Calculations on CaAl2Si2-type Cd2BaAs2 with revPBE yield a calculated min. direct gap of 0.161 eV. As measured, it has a band gap of 0.73 eV (powder, photoluminescence).
With PW91, we obtain for MgKAs in P4/nmm, #129 a calculated min. direct gap of 1.180 eV.